First-principles data

With GFN1-xTB (tight binding), we obtain for Mo4S3Se5 (P3m1) (P3m1-type order, 15% pairs of dissimilar atoms) (remark: doubtful: it relaxed to a cell whose proportions differ from the given one's by over 8%) a volume per atom of 19 Å³ per atom.

Calculations on NiAs-type NiTe (P63/mmc) (-0.5% biaxial strain in the (0001) plane) with SevenNet-l3i5 (machine-learned potential) yield a strain energy per atom of 0.457 meV atom⁻¹ and an average in-plane stress (tensile positive) of -0.794 GPa.

Calculations on BiFe2KAs (I4mm) (+2.25% (100) biaxial strain) with GGA-PBEsol yield a volume per atom of 21 Å³ per atom.

Calculations on In2PAs (P-4m2) (uniaxial strain ∥ [001]: -1%) with GW (G0W0 from PBE) yield a calculated minimum direct band gap of 0.570 eV.

Calculations on CuCl (P4_2/ncm) with PBE+D3(BJ) yield an E − E(I41/amd) of -1.51 meV atom⁻¹.

Calculations on Zn4Ni3Cu (I4/mmm) (+1.6% (001) biaxial strain) with GGA-PBEsol yield a volume per atom of 12 Å³ per atom.

Calculations on KGeI2Br (P4/mmm) with GGA-PBEsol yield a formation energy from the elements of -1.0 eV/atom.

With GGA-PBE, we obtain for B1 LiH (+2% (001) biaxial strain, out-of-plane dimension fixed) a one-third of the trace of the high-frequency dielectric tensor of 4.358, a directionally averaged long-wavelength refractive index of 2.087 and a refractive index difference ne − no of -0.035. Experimentally, unstrained LiH (Fm-3m) has an electronic permittivity of 3.6 (low temperature) and a refractive index of 1.9 (prism indices at 436-589 nm extrapolated to infinite wavelength).

With GGA-PBEsol, we obtain for BaLi4N2 (I4_1/amd) (+1% (110) biaxial strain) (remark: doubtful) an orientationally averaged effective hole mass (harmonic average) of 2.073 m_0.

With WC, we obtain for BiInAg (Imm2) a volume per atom of 24 Å³ per atom.

With GGA-PBE, we obtain for Sc2In3YN6 (Cm) an electron band mass of 0.20 m_0.

Calculations on AlGaAsSb (R3m) (lattice parameters set to GaAlPSb values) with PET-OMAD-S+D3(BJ) (machine-learned potential) yield a lowest optical-branch frequency at the BZ center (negative for an imaginary mode) of 43.15 1/cm.

Calculations on orthorhombic PdSe2 (Pbca) with rev-vdW-DF2 yield an electronic DOS in a window of about ±0.4 eV centered on the Fermi energy of 0.587 states/eV per atom.

Calculations on Sn3Sb4 (P6_3/m) with PET-MAD-S 1.6 (machine-learned potential) (remark: without LO-TO splitting) yield a highest-frequency Γ mode without LO–TO splitting of 180 1/cm.

Calculations on WMo7N8 (P2/m) (+1% uniaxial strain along [100]) with GGA-PBE yield an electronic DOS in a window of about ±0.4 eV centered on the Fermi energy of 0.414 states/eV per atom, a strain energy per atom of 1.621 meV atom⁻¹ and a uniaxial normal stress (compression negative) of 5.074 GPa.

With GGA-PBE, we obtain for Fe2MnGe2 (Pbcm) a largest local spin magnetic moment μ_spin of 3.420 μ_B.